Comparing methods with experiment: longitudinal speed of sound

### half-Heusler ZrCoSb (F-43m)
| source | value | notes |
|---|---|---|
| RPBE | 5.4 km/s | calculated |
| GGA-PBE | 5.49 km/s | calculated |
| GGA-PBEsol | 5.646 km/s | calculated |
| r²SCAN | 5.68 km/s | calculated |
| DFT-LDA | 5.73 km/s | calculated |
| lab | 5.545 km/s | polycrystal, 96% dense, ultrasonic pulse-echo |
| lab | 5.488 km/s | half-Heusler, ceramic |
| lab | 5.54 km/s | give or take 0.39, at room temperature, by ultrasonic pulse-echo, on a polycrystal |

### δ-HAlO2 (Pmn21)
| source | value | notes |
|---|---|---|
| r2SCAN+D4+SOC | 10.35 km/s | calculated |
| PET-OMAD-S (machine-learned potential) | 10.28 km/s | calculated |
| GGA-PBE | 9.734 km/s | calculated |
| GGA-PBEsol | 10.34 km/s | calculated |
| lab | 10.04 km/s | single crystal, 295 K, Brillouin scattering |

### white tin (Sn)
| source | value | notes |
|---|---|---|
| r²SCAN | 3.51 km/s | calculated |
| lab | 3380 m/s, or 3.38 km/s | 293 K |
| lab | 3.32 km/s | 298 K |

### calcite CaCO3
| source | value | notes |
|---|---|---|
| GGA-PBEsol | 6.764 km/s | calculated |
| r²SCAN | 6.86 km/s | calculated |
| lab | 6.647 km/s | calcite, 298 K, Hill average from measured single-crystal stiffnesses, ultrasonic pulse |
| lab | 6.64 km/s | calcite |